compound & symmetry & case & theory & remark & result & measured \\
\hline
Cu$_{3}$PSe$_{4}$ & #215 & - & DFT-PBEsol & - & electronic density of states near the Fermi level (within about 0.2 eV) 0.325 states/eV per atom; Voigt–Reuss–Hill shear modulus 23.58 GPa; VRH Young's modulus 63.90 GPa; elastic modulus C$_{11}$ 92.94 GPa; elastic modulus C$_{12}$ 63.60 GPa; elastic modulus C$_{44}$ 32.42 GPa & - \\
ZrHfNbN$_{3}$ & #156 & -1.5% biaxial strain in the (0001) plane & optPBE-vdW & - & electronic density of states near the Fermi level (within about 0.2 eV) 0.358 states/eV per atom; strain energy E$_{s}$ 7.443 meV atom⁻¹; mean biaxial stress (tension positive) -6.689 GPa & - \\
ZrAuZn2 & Fm-3m & - & rSCAN & - & electronic density of states near the Fermi level (within about 0.2 eV) 0.470 states/eV per atom; mean Fermi velocity ⟨v$_{F}$⟩ 4.789 10⁵ m/s & - \\
ScZrAl$_{4}$ & #216 & on the lattice of ScZrGa4 & DFT-HSE06 & - & electronic density of states near the Fermi level (within about 0.2 eV) 0.280 states/eV per atom & - \\
Nb$_{3}$As & #223 & - & WC & - & electronic density of states near the Fermi level (within about 0.2 eV) 0.588 states/eV per atom & - \\
VNb$_{2}$N$_{3}$ & #8 & - & DFT-r2SCAN & - & electronic density of states near the Fermi level (within about 0.2 eV) 0.123 states/eV per atom & - \\
Ba$_{2}$RuZnN & #123 & - & DFT-HSE06 & - & electronic density of states near the Fermi level (within about 0.2 eV) 0.476 states/eV per atom; Voigt–Reuss–Hill shear modulus 29.25 GPa; VRH Young's modulus 75.40 GPa; elastic modulus C$_{11}$ 97.53 GPa; elastic modulus C$_{12}$ 13.15 GPa; elastic modulus C$_{13}$ 25.72 GPa & - \\
Ti4MoPd3 & P4/mmm & - & DFT (LDA) & - & electronic density of states near the Fermi level (within about 0.2 eV) 1.226 states/eV per atom & - \\
SrCaLa$_{4}$In$_{2}$N$_{2}$ & #139 & +3.6% uniaxial strain along [110] & DFT-HSE06 & - & electronic density of states near the Fermi level (within about 0.2 eV) 0.241 states/eV per atom; strain energy E$_{s}$ 10.19 meV atom⁻¹; σ (uniaxial, tension positive) 3.313 GPa & - \\
MoReS$_{3}$Se & #156 & - & DFT (LDA) & - & electronic density of states near the Fermi level (within about 0.2 eV) 0.478 states/eV per atom & - \\
AuZn$_{5}$ & #189 & -1.5% biaxial strain in the (0001) plane, other dimensions held & r2SCAN+rVV10 & - & electronic density of states near the Fermi level (within about 0.2 eV) 0.162 states/eV per atom; strain energy E$_{s}$ 5.882 meV atom⁻¹; mean biaxial stress (tension positive) -4.521 GPa & - \\
Zr$_{3}$S$_{2}$Se$_{2}$Te$_{2}$ & #156 & - & DFT (LDA) & - & electronic density of states near the Fermi level (within about 0.2 eV) 0.260 states/eV per atom & - \\
ThSi2-type YSi$_{2}$ & #141 & +3% uniaxial strain along [100] & DFT-PBEsol & - & electronic density of states near the Fermi level (within about 0.2 eV) 0.413 states/eV per atom; strain energy E$_{s}$ 2.780 meV atom⁻¹; σ (uniaxial, tension positive) 1.867 GPa & - \\
Zr$_{3}$In & #223 & - & DFT (LDA) & - & electronic density of states near the Fermi level (within about 0.2 eV) 1.170 states/eV per atom & - \\
WPd$_{3}$ & #194 & on the lattice of WRh3 & DFT (LDA) & - & electronic density of states near the Fermi level (within about 0.2 eV) 0.814 states/eV per atom & - \\
TiNiGe & #187 & - & DFT-r2SCAN & - & electronic density of states near the Fermi level (within about 0.2 eV) 0.625 states/eV per atom; mean Fermi velocity ⟨v$_{F}$⟩ 3.180 10⁵ m/s & - \\
V$_{2}$BC & #38 & on the lattice of Ti2BC & rVV10 & - & electronic density of states near the Fermi level (within about 0.2 eV) 0.652 states/eV per atom; mean Fermi velocity ⟨v$_{F}$⟩ 3.266 10⁵ m/s & - \\
YCo$_{4}$Ga & #216 & -2% uniaxial strain along [001] & AM05 & - & electronic density of states near the Fermi level (within about 0.2 eV) 1.461 states/eV per atom; spin polarisation in the vicinity of the Fermi level -62.36 %; largest single-site spin moment (m$_{max}$) 1.233 μB & unstrained YCo4Ga (alloy, P6/mmm): ordered moment 1 μB (for Co, 293 K, neutron powder diffraction) \\
Pt$_{4}$AgTiCu$_{4}$ & #47 & at 10 GPa & DFT-PBEsol & - & electronic density of states near the Fermi level (within about 0.2 eV) 0.491 states/eV per atom & - \\
Ca$_{2}$CuO$_{3}$ & #71 & - & DFT-PBEsol & - & electronic density of states near the Fermi level (within about 0.2 eV) 0.116 states/eV per atom & - \\
RuRhPtAl$_{3}$ & #38 & +3% biaxial strain in the (001) plane, other dimensions held & TM & - & electronic density of states near the Fermi level (within about 0.2 eV) 0.243 states/eV per atom & - \\
BaPtSb & P-6m2 & - & BLYP & - & electronic density of states near the Fermi level (within about 0.2 eV) 0.752 states/eV per atom; mean Fermi velocity ⟨v$_{F}$⟩ 4.036 10⁵ m/s & - \\
Ta$_{4}$Zr$_{2}$C$_{3}$ & #157 & on the lattice of Ta4Nb2C3 & r2SCAN+SOC & - & electronic density of states near the Fermi level (within about 0.2 eV) 0.633 states/eV per atom & - \\
MnSe$_{2}$ & #164 & on the lattice of MnS2 & PBEsol+SOC & - & electronic density of states near the Fermi level (within about 0.2 eV) 0.596 states/eV per atom; largest single-site spin moment (m$_{max}$) 2.594 μB; largest magnitude of the atomic orbital moment μ$_{L}$ 0.026 μB & unstrained MnSe2 (cubic, Pa-3): ordered moment 5 μB (for Mn, 4.2 K) \\
Co$_{2}$NbSi$_{2}$ & #139 & - & HSE12s & - & electronic density of states near the Fermi level (within about 0.2 eV) 0.338 states/eV per atom & - \\
Ni3In & P63/mmc & +4.5% biaxial strain in the (11-20) plane & AM05 & - & electronic density of states near the Fermi level (within about 0.2 eV) 1.268 states/eV per atom; spin polarisation in the vicinity of the Fermi level -35.05 %; largest single-site spin moment (m$_{max}$) 0.183 μB & - \\
ScTi$_{5}$ & #189 & - & DFT (LDA) & - & electronic density of states near the Fermi level (within about 0.2 eV) 1.050 states/eV per atom & - \\
Zr$_{4}$N$_{2}$TeSe & #187 & - & DFT-r2SCAN & - & electronic density of states near the Fermi level (within about 0.2 eV) 0.392 states/eV per atom & - \\
Fe$_{3}$N & #182 & - & rMS-RPBEl & - & electronic density of states near the Fermi level (within about 0.2 eV) 0.632 states/eV per atom; spin polarisation in the vicinity of the Fermi level -45.75 %; largest single-site spin moment (m$_{max}$) 2.253 μB & ordered moment 2.2 μB (powder, for Fe, 4.2 K, time-of-flight neutron diffraction) \\
Heusler-type Mn$_{3}$Si & - & -3.6% uniaxial strain along [001] & MN15-L & - & electronic density of states near the Fermi level (within about 0.2 eV) 0.802 states/eV per atom; mean Fermi velocity ⟨v$_{F}$⟩ 3.144 10⁵ m/s; spin polarisation in the vicinity of the Fermi level -27.71 %; largest single-site spin moment (m$_{max}$) 2.951 μB & unstrained Mn3Si (Heusler type, Fm-3m): ordered moment 0.2 μB (for Mn, Mn II site, approximate) \\
Co$_{4}$Ni & #71 & - & DFT-HSE06 & doubtful: the cell isn't fully relaxed & electronic density of states near the Fermi level (within about 0.2 eV) 0.313 states/eV per atom; spin polarisation in the vicinity of the Fermi level -32.50 %; largest single-site spin moment (m$_{max}$) 2.131 μB & - \\
CaPtNiGa$_{2}$ & #119 & - & AM05 & - & electronic density of states near the Fermi level (within about 0.2 eV) 0.481 states/eV per atom & - \\